crystal & space group & case & theory & remark & result & measured \\
\hline
Pb$_{3}$Si$_{3}$Sn$_{2}$ & R3m, rhombohedral & - & DFT (PBEsol) & - & volume 27.7 Å³ per atom & - \\
Pb$_{2}$SSe & C2/m, monoclinic & -2% biaxial strain in the (001) plane & HSE12s & - & calculated smallest direct gap 0.577 eV; energy relative to the unstrained cell 7.765 meV/atom; mean in-plane stress, positive in tension -2.282 GPa & unstrained PbS0.5Se0.5 (alloy, Fm-3m): band gap = 0.33 eV (300 K) \\
Mg2NF & I41/amd & at 20 GPa & DFT (PBEsol) & - & calculated band gap 2.74 eV & - \\
CuHfRh$_{2}$ & P4/mmm, tetragonal & - & DFT-LDA & - & energy of formation -0.66 eV per atom & - \\
beta-Y2Si2O7 & C2/m & +0.75% biaxial strain in the (100) plane & vdW-DF3-opt2 & - & calculated smallest direct gap 4.716 eV & - \\
CH$_{5}$NO$_{2}$ & Pc, monoclinic & at 2 GPa & rVV10 & - & lowest optical phonon at the zone centre (negative if imaginary) 54.81 cm⁻¹ & - \\
Al$_{2}$GaMoSc$_{2}$ & C2/m, monoclinic & +5.4% shear strain between [010] and [100] & r2SCAN meta-GGA & without LO-TO splitting & top optical phonon 434 cm⁻¹ & - \\
Co$_{3}$Cr & Pm$\bar{3}$m, cubic & on the lattice of CrPd3 & optB86b-vdW & - & density of states within about 0.4 eV of the Fermi level 1.944 states/eV per atom; spin polarisation near the Fermi level -41.41 %; largest spin moment on one atom 3.318 μB & - \\
Ba2STe & P4/mmm & - & HSE06 hybrid DFT & - & volume 38.6 Å³ per atom & - \\
ScO2 & P-1 & +3% uniaxial strain along [001], other dimensions held & r²SCAN+D3(BJ) & - & density of states within about 0.2 eV of the Fermi level 0.314 states/eV per atom; energy relative to the unstrained cell 6.603 meV/atom; uniaxial stress, positive in tension 6.227 GPa & - \\
SnPbGe2Te6 & P312 & +1% biaxial strain in the (0001) plane & HSE12s+SOC & - & density of states within about 0.2 eV of the Fermi level 0.219 states/eV per atom & - \\
Al$_{7}$AuSr$_{2}$ & P$\bar{4}$m2, tetragonal & - & AM05 & doubtful: it includes the strain energy of another functional's geometry & energy of formation -0.29 eV per atom & - \\